Simulation summary

Within r2SCAN, VTaC2 (space group P4/mmm) is found to have an atomic volume of 10.2 A^3/atom.
Within r2SCAN, ordered Al0.25In0.75P (space group P-43m) is found to have an atomic volume of 24.3 A^3/atom.
Within PET-OMAD-S (machine-learned potential), Sr5Al9 (space group R-3m) (-1% biaxial strain in the (0001) plane) is found to have an atomic volume of 24.1 A^3/atom. As measured, unstrained Sr5Al9 (R-3m) has a volume of 25.47 Å³/atom (diffraction).
Ni7Si4 (space group P-6m2) was studied in MACE-MPA-0 (machine-learned potential), where its atomic volume equals 11.6 A^3/atom.
Ti2SiN (space group R-3m) (+1.5% biaxial strain in the (11-20) plane) was studied in PET-OMat-S (machine-learned potential), where its atomic volume equals 12.8 A^3/atom.
Within r2SCAN, EuRu4P12 (space group Im-3) is found to have an atomic volume of 15.4 A^3/atom.
InAl2BSb4 (space group P3m1) was studied in r2SCAN, where its atomic volume equals 28.1 A^3/atom.
lanthanum yttrium oxide (space group P3m1) was studied in PBEsol, where its atomic volume equals 14.6 A^3/atom.
Within PBEsol, LiAgCl2 (space group R-3m) is found to have an atomic volume of 18.4 A^3/atom.
Within PBE, ordered Hf0.5Ti0.5N (space group Pmmn) (-1% biaxial strain in the (001) plane) is found to have an atomic volume of 10.6 A^3/atom.
Within LDA, rhombohedral antimony(III) selenide (space group R-3m) is found to have an atomic volume of 25.6 A^3/atom. As measured, Sb2Se3 (Pnma) has a volume of 27.09 Å³/atom (diffraction).
RuCoNi3Al5 (space group Amm2) (+1.5% uniaxial strain along [010]) was studied in PET-OMat-S (machine-learned potential), where its atomic volume equals 12.4 A^3/atom.
Cu2TiP2Cl2 (space group Fmm2) was studied in PBE+D3(BJ), where its atomic volume equals 19.9 A^3/atom.
ordered GaP0.25As0.75 (space group Pm) (at 2 GPa) was studied in PBEsol+D3, where its atomic volume equals 21.5 A^3/atom.
Within PBE+D3(BJ), W2TiVS8 (space group Pmm2) is found to have an atomic volume of 17.4 A^3/atom.
Within PBE+D3(BJ), ordered TaS0.5Se1.5 (space group R3m) is found to have an atomic volume of 20.6 A^3/atom.
Ag3AsSe3 (space group R3c) was studied in SevenNet-l3i5+D3(BJ) (machine-learned potential), where its atomic volume equals 21.9 A^3/atom. In experiments on it, the volume is 23.06 Å³/atom (diffraction).
CdPbS2 (space group P4/mmm) (at 6 GPa) was studied in PBEsol+D3(BJ), where its atomic volume equals 20.4 A^3/atom.
Within PBE, α-GaHO2 (space group Pnma) is found to have an atomic volume of 8.6 A^3/atom. In the lab, it shows a volume of 8.21 Å³/atom (303 K, diffraction).
Ba2OTe (space group P3m1) (at 3 GPa) was studied in SevenNet-0 (machine-learned potential), where its atomic volume equals 36.6 A^3/atom. In the lab, Ba2OTe (P4/nmm) at ambient pressure shows a volume of 31.49 Å³/atom (200 K, diffraction).
Within r2SCAN, Ba2LaSbO6 (space group C2/m) is found to have an atomic volume of 16.2 A^3/atom.
Within PBEsol, In4Ga2Sb3As3 (space group Cm) is found to have an atomic volume of 29.4 A^3/atom.
Within PBE+D3(BJ), PbSnAs2 (space group R3m) is found to have an atomic volume of 33.7 A^3/atom.
In2TeSe (space group R3m) was studied in optB86b-vdW, where its atomic volume equals 32.7 A^3/atom.
Within PET-OMat-S (machine-learned potential), Pb7S5Te2 (space group C2/m) (+1.5% uniaxial strain along [010]) is found to have an atomic volume of 29.5 A^3/atom.
V2W3C (space group P4132) was studied in PBE, where its atomic volume equals 13.5 A^3/atom.
Within PBEsol, ZrTiSiGe (space group Pm) (at 12 GPa) is found to have an atomic volume of 15.1 A^3/atom.
MnPdNi6 (space group P4/mmm) was studied in PBEsol, where its atomic volume equals 11.2 A^3/atom.
Within PET-OMat-S (machine-learned potential), TiCoSi (space group P-62m) (-1.5% uniaxial strain along [0001]) is found to have an atomic volume of 12.9 A^3/atom.
Within PBEsol, TiAl2NbCo8 (space group P3m1) is found to have an atomic volume of 11.7 A^3/atom.
Within PET-OMat-S (machine-learned potential), SiGe (space group P-3m1) is found to have an atomic volume of 22.0 A^3/atom.
Within r²SCAN+rVV10, CsY2CuS4 (space group Cmcm) is found to have an atomic volume of 23.9 A^3/atom.